1. hexagonal GaP, uniaxially strained by +2.4% along [11-20]: PBE volume 22 Å³/atom [expt.: unstrained GaP (F-43m): volume 20.24 Å³/atom (diffraction)]
2. Sr3AsBi (space group Pm-3m), at 1.5 GPa: r2SCAN volume 38 Å³/atom
3. ScBiAl2O6 (space group P4/mmm): LDA volume 10 Å³/atom
4. CdZnNbVO7 (space group P1): PBE volume 15 Å³/atom
5. NbV2Si6 (space group C222), at 2 GPa: PBEsol volume 13 Å³/atom
6. YVCoAu (space group Amm2): PBE volume 19 Å³/atom
7. Nb6AsP5 (space group C2), +1% uniaxial strain along [100]: CHGNet 0.3.0 (machine-learned potential) volume 16 Å³/atom
8. In2ScAlO6 (space group P4/mmm), at 10 GPa: PET-OMat-S (machine-learned potential) volume 11 Å³/atom
9. Mn2FePd9 (space group P4/mmm): PBE volume 15 Å³/atom
10. α-GaAsO4, +1.6% (10-10) biaxial strain: PBEsol volume 14 Å³/atom [expt.: unstrained GaAsO4 (P3121): volume 13.63 Å³/atom (293 K, diffraction)]
11. Cu, +1.6% (001) biaxial strain: PBE volume 12 Å³/atom [expt.: unstrained Cu (Fm-3m): volume 11.81 Å³/atom (diffraction)]
12. Zn2HfTiO6 (space group C2/m): RPBE+U volume 13 Å³/atom
13. CdZn2S3 (space group P3m1): PBE volume 22 Å³/atom
14. MnLi2Sn (space group Fm-3m): PET-OMat-S (machine-learned potential) volume 17 Å³/atom
15. SrMgTa2N4 (space group I-4m2): PET-OMat-S (machine-learned potential) volume 12 Å³/atom
16. Zr2CoNiIn (space group Cmmm), +0.75% (001) biaxial strain: PET-OMat-S (machine-learned potential) volume 17 Å³/atom
17. HfSi2O6 (space group C222), at 4 GPa: rev-vdW-DF2 volume 16 Å³/atom
18. CsGeI2Br (space group Pmmm): PBE volume 41 Å³/atom
19. Mn2In2Al (space group Cmce): PBE volume 17 Å³/atom
20. Hf2SnO6 (space group C2): PET-OMat-S (machine-learned potential) volume 24 Å³/atom
21. MoSeO4 (space group P2/m), at 2.5 GPa: LDA volume 11 Å³/atom
22. La2Ag2Ti3O10 (space group I4/mmm): PET-OMat-S (machine-learned potential) volume 13 Å³/atom [expt.: volume 12.43 Å³/atom (diffraction)]
23. NbTiMoN3 (space group Amm2), +0.8% (001) biaxial strain: PET-OMat-S (machine-learned potential) volume 10 Å³/atom
24. Sc2O3 (space group R3m), uniaxially strained by +1.2% along [11-20]: PBEsol volume 12 Å³/atom [expt.: unstrained Sc2O3 (Ia-3): volume 11.92 Å³/atom (diffraction)]